Q: What does r2SCAN+rVV10 give for ZrTa2O7 (P21/c)?
A: The volume per atom is 11.8 A^3/atom.

Q: What does r2SCAN+rVV10 give for Mg2CoSe3 (Cmc21)?
A: The volume per atom is 24.5 A^3/atom.

Q: What does r2SCAN+rVV10 give for RhVS4 (P-3m1)?
A: The volume per atom is 20.0 A^3/atom.

Q: What does r2SCAN+rVV10 give for In2SbTe5 (Cm)?
A: The volume per atom is 33.8 A^3/atom.

Task: estimate the DFT (r2SCAN) result for Ti4MnInGa2 (Pmmm).
Answer: volume per atom 16.6 A^3/atom

Task: estimate the r2SCAN+rVV10 result for La2VTe5 (P4/mmm).
Answer: volume per atom 30.3 A^3/atom

Experiment gives La2TiO5 (Pnma) a volume of 15.47 Å³/atom (diffraction).
Q: What does r2SCAN+U give for La2TiO5 (P21/c)?
A: The volume per atom is 13.0 A^3/atom.

Measurements on CrB2 (P6/mmm) find a volume of 7.82 Å³/atom (diffraction).
Q: What does DFT (r2SCAN) give for CrB2 (chromium diboride) (I41/amd)?
A: The volume per atom is 7.8 A^3/atom.

Task: estimate the DFT (r2SCAN) result for BaO (I-43d).
Answer: volume per atom 24.8 A^3/atom

Task: estimate the DFT (r2SCAN) result for Hf2CuSi3 (Amm2).
Answer: volume per atom 16.0 A^3/atom

Q: What does DFT (r2SCAN) give for MgFeAg2 (Pmma)?
A: The volume per atom is 16.2 A^3/atom.

Q: What does r2SCAN+rVV10 give for Sn2SiTe6 (P21/c)?
A: The volume per atom is 33.6 A^3/atom.

Q: What does DFT (r2SCAN) give for TiGe (Cmcm) (spin-unpolarized)?
A: The volume per atom is 16.0 A^3/atom.

Q: What does r2SCAN+rVV10 give for Ag2ZnPtS4 (P1)?
A: The volume per atom is 19.5 A^3/atom.

Task: estimate the r2SCAN+rVV10 result for CoMnTe2 (P-4m2).
Answer: volume per atom 25.4 A^3/atom

Q: What does r2SCAN+U+rVV10 give for Mn2Sn2O5 (Cmcm)?
A: The volume per atom is 13.5 A^3/atom.

Task: estimate the r2SCAN+rVV10 result for RbHg2Cd2As3 (Pmmm).
Answer: volume per atom 26.4 A^3/atom

Task: estimate the DFT (r2SCAN) result for VPt2Al3 (P212121).
Answer: volume per atom 14.9 A^3/atom

Task: estimate the r2SCAN+rVV10 result for BiB2Se6 (P2/c).
Answer: volume per atom 28.7 A^3/atom

Q: What does DFT (r2SCAN) give for Sc2Re (Fd-3m)?
A: The volume per atom is 20.0 A^3/atom.

Q: What does DFT (r2SCAN) give for Y2FeC (C2/m)?
A: The volume per atom is 20.5 A^3/atom.

Q: What does DFT (r2SCAN) give for La2Ge2VN5 (P-1)?
A: The volume per atom is 15.9 A^3/atom.

Q: What does DFT (r2SCAN) give for Au2ScRuO6 (Amm2)?
A: The volume per atom is 13.5 A^3/atom.

Q: What does DFT (r2SCAN) give for RbFeMoO5 (P21)?
A: The volume per atom is 19.6 A^3/atom.